Simulation summary

zinc blende GaN with Sc on 16.7% of the cation sites, stress-free, one quasi-random Ga40Sc8N48 cell by GGA-PBEsol → a-axis length 4.556 Å
calcium- and zirconium-codoped wurtzite AlN, with 8.33% and 8.33% of cation sites occupied, respectively, relaxed lattice parameters and positions (zero stress), one Al40Ca4Zr4N48 SQS, no configurational averaging by GGA-PBEsol (remark: not checked against measurements) → a-axis length 3.213 Å, lattice constant c 5.047 Å
hexagonal CrBa3N3 (P6_3/m) by r²SCAN (remark: the structure isn't fully relaxed) → unit cell dimension a 8.344 Å, lattice parameter c 5.442 Å; vs measured: a = 8.201, c = 5.497 Å (single crystal, single-crystal X-ray diffraction)
(111)-oriented SrTiO3/LaScO3 perovskite superlattice, 2/2 cation-plane stacking, zero stress, P1 symmetry, pseudocubic a ≤ b ≤ c by LDA (remark: not checked against measurements) → unit-cell dimension a 3.919 Å, b 3.927 Å, lattice parameter c 3.932 Å, cell volume divided by the number of formula units 60.51 Å^3, mean bridging-anion bond angle between neighbouring octahedra 157.0 °
perovskite compound NdInO3, relaxed to zero stress, Pnma symmetry, referred to the pseudocubic cell with a ≤ b ≤ c by GGA-PBEsol → unit-cell dimension a 4.074 Å, b 4.079 Å, lattice parameter c 4.079 Å, cell volume divided by the number of formula units 67.70 Å^3
wurtzite GaN with In on 33.3% of the cation sites, (0001) film at +3% biaxial strain, one quasi-random Ga32In16N48 cell by r²SCAN (remark: not checked against measurements) → a-axis length 3.403 Å, lattice constant c 5.265 Å
cubic In2IrLi (Fm-3m) by RPBE → unit cell dimension a 6.5944 Å; vs measured: a = 6.464 Å (diffraction)
cubic zinc-blende GaN with 25% of the cations substituted by Zn and 25% by Hf, relaxed lattice parameters and positions (zero stress), one Ga24Zn12Hf12N48 SQS, no configurational averaging by r²SCAN (remark: not checked against measurements) → a-axis length 4.634 Å
wurtzite GaN with Ca on 16.7% of the cation sites and Si on 16.7% of the cation sites, stress-free, one quasi-random Ga32Ca8Si8N48 cell by HSE06 (remark: not checked against measurements) → a-axis length 3.240 Å, lattice constant c 5.211 Å
Al/F co-substituted rutile TiO2 (1 Ti-site Al and 1 O-site F per 8 f.u.), most stable configuration found, (001)-oriented film, 0% in-plane biaxial strain, Cm symmetry, axes of the ideal rutile cell, a ≤ b by GGA-PBEsol (remark: not checked against measurements) → unit-cell dimension a 4.583 Å, b 4.583 Å, lattice parameter c 2.935 Å, cell volume divided by the number of formula units 30.81 Å^3, greatest deviation of any interaxial angle from 90° 1.0 °
anatase-structured TiO2, (101)-oriented film under +0.5% biaxial strain, space group C2/m, axes of the ideal anatase cell by GGA-PBEsol (remark: not checked against measurements) → unit-cell dimension a 3.758 Å, b 3.789 Å, lattice parameter c 9.586 Å, cell volume divided by the number of formula units 34.12 Å^3, greatest deviation of any interaxial angle from 90° 0.4 °
hexagonal SnAgLu (P6_3mc) by r²SCAN → unit cell dimension a 4.655 Å, lattice parameter c 7.284 Å; vs measured: a = 4.635, c = 7.232 Å (Guinier X-ray powder diffraction)
MoSi2-type CuZr2 by r²SCAN (remark: the lattice has imaginary phonons at 295 K in one or more functionals) → unit cell dimension a 3.219 Å, lattice parameter c 11.192 Å; vs measured: a = 3.227, c = 11.206 Å (C11b)
wurtzite GaN containing 45.8 at.% scandium relative to total cations, relaxed lattice parameters and positions (zero stress), one Ga26Sc22N48 SQS, no configurational averaging by LDA → a-axis length 3.324 Å, lattice constant c 5.097 Å
In (I4/mmm), body-centred tetragonal structure by RPBE (remark: in r2SCAN the structure is unstable, or nearly so, even before it's strained) → unit cell dimension a 3.437 Å, lattice parameter c 4.865 Å; vs measured: a = 3.253, c = 4.947 Å (In type, tI2, 298 K)
cubic zinc-blende AlN with 12.5% of the cations substituted by Ca and 12.5% by Ge, relaxed lattice parameters and positions (zero stress), one Al36Ca6Ge6N48 SQS, no configurational averaging by GGA-PBEsol (remark: not checked against measurements) → a-axis length 4.485 Å